| Formula | Space group | System | Functional | Remark | Result | experiment |
|---|---|---|---|---|---|---|
| Sc3Zn3O | Fd-3m | - | r²SCAN | - | bulk modulus B 111 GPa | - |
| Zr8N7 | C2/m | interstitial S | r²SCAN | - | E_bind (single S interstitial) 1.03 eV; ΔV on adding one S atom 11.4 Å3; net spin moment change of the simulation cell after inserting one sulfur atom 0.00 μ_B | - |
| NaInS₂ | R3̄m | - | HSE06 | - | calculated band gap Eg 2.8 eV | band gap = 2.3 eV |
| PrLuO3 | Pnma | (100) surface | band alignment (HSE06, as a correction to r2SCAN) | about 0.3 eV less on a face of like energy; 4f levels left out | HSE06 conduction band offset relative to GaAs 3.53 eV | - |
| (010) Ca₂Cu₃ surface | Cmce | - | r²SCAN | - | OH adsorption energy (r2SCAN) -2.54 eV; meta-GGA (r2SCAN) adsorption energy for *Cl -3.32 eV; ΔE(Cl*) − ΔE(OH*) computed with r2SCAN -0.782 eV | - |
| CoPSe | Pbca | - | PBEsol | - | cell volume per atom 14 Å^3/atom | - |
| NaBiS₂ | R3̄m | - | HSE06 | - | calculated minimum direct energy gap 2.23 eV; calculated Eg (with SOC) 1.49 eV | NaBiS2 (alloy, Fm-3m): band gap = 1.4 eV (nanostructure, optical absorption) |
| thiogallate-type CdAl₂S₄ | - | - | r²SCAN | - | bulk modulus B 44 GPa | bulk modulus = 41.2 GPa (powder, 300 K, synchrotron X-ray diffraction in a diamond anvil cell) |